First-principles data

Q: What does DFT (PBE) give for β-FeB [Pnma, #62] ((001) in-plane biaxial strain of -0.75%)?
A: The electronic density of states near the Fermi level (within about 0.2 eV) is 0.798 states/eV per atom, the degree of spin polarisation around EF is -70.91 %, the highest spin magnetic moment among all atomic sites is 1.245 μ_B, the strain energy per atom is 1.624 meV per atom and the average in-plane stress (tensile positive) is -3.836 GPa.
In experiments on unstrained FeB (Pnma), the ordered moment is 1.1 μB (for Fe, 4 K, magnetisation).

Task: estimate the DFT-LDA result for trigonal Pt3TeSe5 [P31m, #157] (uniaxial strain ∥ [11-20]: +3%, transverse dimensions constant).
Answer: electronic density of states near the Fermi level (within about 0.2 eV) 0.297 states/eV per atom

Q: What does DFT-LDA give for tetragonal TaNbCo6 [P4/mmm, #123] (-1% uniaxial strain parallel to [100])?
A: The electronic density of states near the Fermi level (within about 0.2 eV) is 0.988 states/eV per atom, the strain energy per atom is 0.678 meV per atom and the longitudinal stress in uniaxial tension (+) or compression (−) is -2.254 GPa.

Task: estimate the r2SCAN meta-GGA result for Ba3NiP2O [P4/mmm].
Answer: electronic density of states near the Fermi level (within about 0.2 eV) 0.186 states/eV per atom, degree of spin polarisation around EF -19.11 % and highest spin magnetic moment among all atomic sites 1.044 μ_B